Simulation summary

* (110) AgCo2Ta surface (Fm-3m), 6.4 Å thick: PET-OMat-S (machine-learned potential) surface energy σ 1.90 J/m^2
* (0001) AlGaO3 surface (R-3), 8.8 Å thick: LDA CBM depth below vacuum 3.38 eV
* (100) AlAs3Ga2 surface (Imm2), 8.1 Å thick: PBEsol ionisation energy 5.13 eV
* BiS3Sb3Te3 (Cm), 2D sheet, 1 ML: LDA (remark: doubtful) CBM depth below vacuum 5.27 eV
* (11-20) ordered Hg0.5Zn0.5Te surface (R3m), 4.4 Å thick: PBE+D3 CBM depth below vacuum 3.48 eV
* NaYO2 (R-3m), (11-20) surface, 3.4 Å film: LDA ionisation energy 4.68 eV
* ordered Rb0.25Na0.75 (Fm-3m): PBEsol theoretical energy gap 0.00 eV
* B-O5Ta2 (C2/c): MACE-MPA-0 (machine-learned potential) E_form -3.02 eV/atom [measured: O5Ta2 (phase not stated): formation enthalpy -489 kcal/mol (298 K)]
* Na2Ga2SiGe3O12 (P1): HSE06@PBE theoretical energy gap 5.01 eV
* ZrGeO4 (Cmmm), (010) surface, 16.9 Å film: PBE ionisation energy 7.14 eV
* tetragonal Pt2Si: PBE atomic volume 15.8 A^3/atom [measured: volume 15.49 Å³/atom (diffraction)]
* Hf5C4N (R-3m), neutral O interstitial, 30-atom cell: r2SCAN DOS near EF (about ±0.4 eV) 0.147 states/eV per atom
* ZrTiO4 (Pc): PBE average distance between Zr and its 7 nearest neighbours 2.169 Å
* (0001) χ-Co3W surface, 4.1 Å thick: PBE surface energy σ 2.59 J/m^2
* ZrTi2N3 (I4/mmm), Mn substituting for Ti, 1 in 10: PBE lattice parameter a 3.111 Å, c-axis length 13.16 Å, mean dopant-site bond length (CN = 6) 2.248 Å, ΔV/V (per-atom volumes) 0.347 %
* Ba3TaTi2O9 (P2/m), Fe substituting for Ti, 1 in 4: PBEsol lattice parameter a 5.689 Å, b-axis length 4.020 Å, c-axis length 8.988 Å, mean dopant-site bond length (CN = 6) 2.093 Å, ΔV/V (per-atom volumes) 0.753 %
* L10 NiCu (P4/mmm), (101) surface, 12.0 Å film: LDA mean nearest-neighbour (NN) spacing 2.420 Å, z_max − z_min of the slab's atomic positions 10.05 Å, closest atom–atom distance 2.378 Å
* (100) Ge2MoSi2W surface (Cmmm), 4.7 Å thick: PBE WF 4.62 eV
* (11-20) NiPdSi4 surface (R-3m), 7.9 Å thick: PBEsol surface energy σ 1.09 J/m^2
* Ag2Al4MoTi (P4/mmm), point defect W_{Mo}, site fraction 1/4: optB88-vdW (remark: doubtful: it includes the strain energy of another functional's geometry) ΔE_sub 0.71 eV
* (110) ordered Mg0.5Zn0.5Se surface (P4/mmm), 8.2 Å thick: PBE surface energy σ 0.26 J/m^2
* (110) B2 AgSc surface (Pm-3m), 14.4 Å thick: PBE (remark: doubtful: it includes the strain energy of another functional's geometry) surface energy σ 1.13 J/m^2
* AlOF (Pmmn): PBE+D3(BJ) theoretical energy gap 5.58 eV
* (11-20) Al2NP surface (R3m), 8.6 Å thick: rSCAN CBM depth below vacuum 4.24 eV